CoCuSi2 in Pmn21 by PET-OMat-S (machine-learned potential) (remark: doubtful: it relaxed to a cell whose proportions differ from the given one's by over 8%) → volume 12.5 Å³ per atom
LiTaO3 in P4/mbm, tetragonal by LDA → volume 11.1 Å³ per atom [experimental value: LiTaO3 (R3c): volume = 10.56 Å³/atom (diffraction)]
TiV2NbO8 in Pmmm, orthorhombic by SevenNet-l3i5 (machine-learned potential) → volume 11.1 Å³ per atom
ordered Si0.5Ge0.5O2 in P6_3, hexagonal by MACE-MPA-0 (machine-learned potential) → volume 17.2 Å³ per atom
ordered Mg0.5Cd0.5Cl2 in C2/m, monoclinic by SevenNet-l3i5+D3(BJ) (machine-learned potential) → volume 23.5 Å³ per atom
Pd2AuAgCu2Sn2 in Pm, monoclinic by PBE → volume 16.9 Å³ per atom
Ti2TaNi2PdGe3 in Amm2, orthorhombic by PET-OMat-S (machine-learned potential) → volume 14.7 Å³ per atom
ordered Si1.5Ge0.5C in Imm2, orthorhombic by PET-OMAD-S (machine-learned potential) → volume 13.1 Å³ per atom
Ni2GeSi in Pmn21 by PBEsol → volume 12.5 Å³ per atom
Ta2MoSiN2 in Amm2, orthorhombic by PET-OMat-S (machine-learned potential) → volume 13.4 Å³ per atom
ordered W0.5Mo0.5Te2 in C2/m, monoclinic by rev-vdW-DF2 → volume 25.4 Å³ per atom
AgIn in P-6m2, hexagonal by PBEsol → volume 19.9 Å³ per atom
ordered Cd0.5Hg0.5Te in P-4m2, tetragonal by Stillinger-Weber (force field) → volume 33.8 Å³ per atom
ZrNF in F-43m, cubic by PBEsol → volume 11.4 Å³ per atom
In2AlGaSSe3 in P3m1 by PET-OMat-S+D3(BJ) (machine-learned potential) → volume 25.9 Å³ per atom
GeHfO4 in P2_1/m, monoclinic by PBEsol → volume 17.7 Å³ per atom [experimental value: GeHfO4 (I41/a): volume = 10.34 Å³/atom (diffraction)]